DFT results

At the DFT (PBEsol) level, tetragonal PtPdCaGe2 [I-4m2] shows a near-Fermi-level density of states (DOS, window half-width ≈ 0.4 eV) of 0.505 states/eV per atom.

At the MACE-MPA-0 (machine-learned potential) level, monoclinic Bi4RuMn [P2/m] shows a modulus of rigidity (Hill average) of 26.06 GPa, a Young's modulus E in the Hill approximation of 67.98 GPa, a maximum zone-centre vibrational frequency of the computational cell of 182.3 cm-1, a polycrystalline Poisson's ratio ν (Hill average) of 0.304, a longitudinal sound speed in the polycrystalline material of 2.932 km s⁻¹ and a S-wave velocity of the polycrystalline material of 1.556 km s⁻¹.

According to r2SCAN+SOC, a Ta dopant on an Ir site in tetragonal IrNb [P4/mmm] (1 in 16) (remark: doubtful: it includes the strain energy of another functional's geometry) has a substitution energy E_sub of 1.26 eV.

According to GW (G0W0 from HSE06), Na substituting for Rb in RbH3O2 [Cmc21] (1 in 6) has a theoretical widest band gap in the vicinity of the Fermi level of 7.350 eV and a theoretical HOMO-LUMO gap of 7.350 eV.

At the hybrid DFT (HSE06) level, Mg substituting for Ag in Au4Ag [I4/mmm] (1 in 5) (remark: doubtful) shows a substitution energy E_sub of -1.26 eV.

According to DFT (PBEsol), orthorhombic Pb2SrTe3 [Immm] has a volume of 34.5 Å3/atom.

At the r2SCAN+D3(BJ)-ATM level, monoclinic Al5In [P2/m] (remark: doubtful) shows a near-Fermi-level density of states (DOS, window half-width ≈ 0.4 eV) of 0.337 states/eV per atom.

At the DFT (r2SCAN) level, the (10-10) face of hexagonal Al3NiNb2 [P6_3/mmc] (13.3 Å film) shows a mean NN distance of 2.573 Å, an extent of the slab's atomic coordinates along the surface normal of 12.04 Å and a separation of the closest pair of atoms of 2.436 Å.

At the DFT (r2SCAN) level, a neutral O monovacancy (site 1 of 4) in rhombohedral Hf3Al2Sr3O12 [R3] (40-atom cell) shows an average outward movement of the atoms coordinating the defect site of -0.019 Å and a maximum displacement of a host atom from its unrelaxed position of 0.748 Å.

According to hybrid DFT (HSE06), tetragonal Sn2RbCl5 [I4/mcm] has a theoretical widest band gap in the vicinity of the Fermi level of 3.853 eV and a theoretical HOMO-LUMO gap of 3.853 eV.

According to optB88-vdW, Ta2MoAl8Ni [P3m1] has a near-Fermi-level density of states (DOS, window half-width ≈ 0.4 eV) of 0.332 states/eV per atom.

According to hybrid DFT (HSE06), Pd2CoCuIn8 [I4/mmm] has a bulk modulus K of 83 GPa.

At the BEEF-vdW level, the (010) face of orthorhombic GaIrYLa [Amm2] (8.3 Å film) shows a work function φ of 2.98 eV.

At the rVV10 level, an isolated sheet of monoclinic SnWS2Te2 [Cm] (1 layer) shows an enthalpy of formation of -0.04 eV/atom.

According to DFT (r2SCAN), Cl substituting for F in ScF3 [Pm-3m] (1 in 24) has a theoretical widest band gap in the vicinity of the Fermi level of 5.368 eV and a theoretical HOMO-LUMO gap of 5.368 eV.

According to DFT (r2SCAN), orthorhombic KCsSiF2Br2Cl2 [F222] has a conduction-band effective mass of 0.59 m0.

In the lab, In2O3 (R-3c) shows a volume of 12.61 Å³/atom (diffraction). At the hybrid DFT (HSE06) level, corundum-type In2O3 [R-3c] shows a volume of 12.7 Å3/atom.

According to DFT (PBEsol), neutral interstitial Ca in orthorhombic BiCa2Na3O6 [Fddd] (24-atom cell) has a theoretical widest band gap in the vicinity of the Fermi level of 2.434 eV and a theoretical HOMO-LUMO gap of 0.583 eV.

At the DFT (r2SCAN) level, tetragonal BiCd7Se8 [P-4m2] (far pair) shows a d_min(Bi–Bi) of 6.229 Å.

At the SevenNet-0 (machine-learned potential) level, Hf6VZn5 [Cmmm] shows an enthalpy of formation of -0.18 eV/atom.

At the DFT (r2SCAN) level, the (10-10) face of trigonal Nb10Ge7 [P-31m] (13.4 Å film) shows a surface energy of 1.97 J m-2.

According to HISS, an isolated sheet of monoclinic MnCrSe4 [P2/m] (1 layer) has a near-Fermi-level density of states (DOS, window half-width ≈ 0.2 eV) of 0.202 states/eV per atom, an electron spin polarization in an energy window around EF of 44.05 % and a highest spin magnetic moment among all atomic sites of 3.766 μB.

According to DFT (r2SCAN), an In dopant on a Si site in A15 Cr3Si (1 in 8) has a substitution energy E_sub of 3.49 eV.

At the DFT (PBEsol) level, the (010) face of monoclinic Cd2SeTe [Cm] (11.1 Å film) shows an IP of 5.45 eV.